DFT results

Calculations on monoclinic Hf$_{3}$SSe$_{5}$ in Cm, no. 8 with B3LYP yield a calculated band gap of 1.64 eV.
With GLLB-SC, we obtain for tetragonal PbSr$_{4}$Te$_{5}$ in I4/mmm, no. 139 a calculated band gap of 2.46 eV.
With DFT-r2SCAN, we obtain for a (110)-oriented surface of tetragonal CuPt$_{2}$Ti in P4/mmm, no. 123 (film 11.4 angstroms in thickness) a calculated band gap of 0.00 eV.
Calculations on the (100) surface of CrPd4Au4 in I4/mmm (8.4 Å film) with PBEsol+DMFT (remark: not the ground state) yield a calculated band gap of 0.00 eV.
With v2-sregTM, we obtain for a (100)-oriented surface of orthorhombic CuSbSe in Pmn2$_{1}$, no. 31 (film 5.7 angstroms in thickness) a calculated band gap of 0.00 eV.
With HSEsol, we obtain for a (11-20)-oriented surface of rhombohedral InCdSbS in R3m, no. 160 (film 6.6 angstroms in thickness) a calculated band gap of 1.70 eV.
With HISS, we obtain for a (101)-oriented surface of tetragonal Al$_{3}$CuRh$_{2}$ in P4/mmm, no. 123 (film 11.2 angstroms in thickness) a calculated band gap of 0.00 eV.
With DFT-HSE06, we obtain for ThPt2 in I4/mmm a calculated band gap of 0.00 eV. Experiment gives it a band gap of 0 eV (metallic, no gap).
Calculations on tetragonal ZnHf$_{5}$ in P4/mmm, no. 123 with DFT-HSE06 yield a calculated band gap of 0.00 eV.
Calculations on a (100) film of YAuCuSi2 (about 10 Å thick, with Cd for the outermost Au) with vdW-DF3-opt2 yield a calculated band gap of 0.00 eV.
With DFT-PBEsol, we obtain for monoclinic Ga$_{5}$InN$_{3}$PAs$_{2}$ in Cm, no. 8 a calculated band gap of 0.00 eV.
Calculations on a (100)-oriented surface of tetragonal Al$_{2}$Ag$_{2}$La in I4/mmm, no. 139 (film 4.5 angstroms in thickness) with HSE12s yield a calculated band gap of 0.00 eV.